Within PBE+D3(BJ), TeI2 (P42/mnm) (at 1 GPa) is found to have a volume of 43 Å³/atom.
ZnSnS2 (P-6m2) (under 1 GPa) was studied in rev-vdW-DF2, where its volume equals 26 Å³/atom.
Within DFT (PBEsol), Fe2CoNi3B6 (Amm2) is found to have a volume of 8 Å³/atom.
GeSi3 (Cm) (under uniaxial strain of -1.5% in the [100] direction) was studied in GFN1-xTB (tight binding), where its volume equals 22 Å³/atom.
Within MACE-MPA-0 (machine-learned potential), hexagonal NbSi2 (ε_biax = -3.6% in the (0001) plane) is found to have a volume of 14 Å³/atom. As measured, unstrained NbSi2 (P6222) has a volume of 14.60 Å³/atom (diffraction).
In2GaAlN4 (Cm) was studied in LAK, where its volume equals 14 Å³/atom.
BaCuPbO4 (I4mm) (ε_biax = +0.75% in the (100) plane) was studied in DFT (PBEsol), where its volume equals 14 Å³/atom.
MoCuAl10 (R-3) was studied in DFT (PBEsol), where its volume equals 15 Å³/atom.
GeSiCSn (Cm) (ε_biax = -1.5% in the (001) plane) was studied in PET-MAD-S 1.6 (machine-learned potential), where its volume equals 18 Å³/atom.
Within PET-MAD-S 1.6 (machine-learned potential), YSc2InN4 (R3m) is found to have a volume of 12 Å³/atom.
Si2GeO6 (C2) was studied in WC, where its volume equals 13 Å³/atom.
Within PET-OMAD-S (machine-learned potential), NbSi4C5 (P3m1) is found to have a volume of 11 Å³/atom.
InF3 (P321) was studied in PET-MAD-S 1.6 (machine-learned potential), where its volume equals 18 Å³/atom. Measurements on InF3 (R-3c) find a volume of 15.19 Å³/atom (diffraction).
Within bond-order (force field), ZnTe (F-43m) (ε_biax = -1% in the (001) plane) is found to have a volume of 27 Å³/atom. Measurements on unstrained ZnTe (F-43m) find a volume of 28.22 Å³/atom (diffraction).
SnSi3Ge4 (Amm2) (ε_biax = -1% in the (010) plane) was studied in DFT-LDA, where its volume equals 22 Å³/atom.
PbGe2Te3 (Immm) was studied in r2SCAN meta-GGA, where its volume equals 29 Å³/atom.
Within DFT (PBE), SnGe2O6 (C2) (33% unlike-species pairs, C2 ordering) is found to have a volume of 16 Å³/atom.
Fe3CoPdNi7 (Pmm2) (ε_biax = +0.75% in the (001) plane) was studied in EAM (force field), where its volume equals 12 Å³/atom.
Within r2SCAN meta-GGA, Tl3Al (P-6m2) (at 2 GPa) is found to have a volume of 26 Å³/atom.
LuNbO4 (Cmmm) was studied in DFT (PBEsol), where its volume equals 13 Å³/atom.
PbHfO3 (I4/m) (ε_biax = +1% in the (001) plane) was studied in DFT (PBEsol), where its volume equals 17 Å³/atom. When unstrained PbHfO3 (Pbam) is measured, the volume is 14.10 Å³/atom (100 K, diffraction).
Within GFN1-xTB (tight binding), V2N (P4_2/mnm) is found to have a volume of 10 Å³/atom.
Within DFT (PBE), Sn2CSi (R3m) (ε_biax = -0.5% in the (0001) plane) is found to have a volume of 22 Å³/atom.
RhPt (R-3m) (ε_biax = -4.5% in the (10-10) plane) was studied in DFT (PBE), where its volume equals 14 Å³/atom.
Pd8Ta3Si (P-6m2) was studied in r2SCAN meta-GGA, where its volume equals 16 Å³/atom.
Within r2SCAN meta-GGA, BaSrNb2O6 (P4/mmm) (under 10 GPa) is found to have a volume of 13 Å³/atom.
ZrMn4Al8 (I4/mmm) (at 8 GPa) was studied in DFT-LDA, where its volume equals 13 Å³/atom.
Within PBE+D4, MgZnO2 (R-3m) is found to have a volume of 10 Å³/atom.
Mg4GeSiO8 (P3m1) was studied in AM05, where its volume equals 11 Å³/atom.
Ti2Te3 (P-31c) (under uniaxial strain of -0.8% in the [0001] direction) was studied in PET-OMat-S (machine-learned potential), where its volume equals 26 Å³/atom.
AlInB2Sb4 (P-4m2) (ε_biax = -1% in the (110) plane) was studied in DFT (PBE), where its volume equals 25 Å³/atom.
InLiO (Pma2) was studied in rev-vdW-DF2, where its volume equals 16 Å³/atom.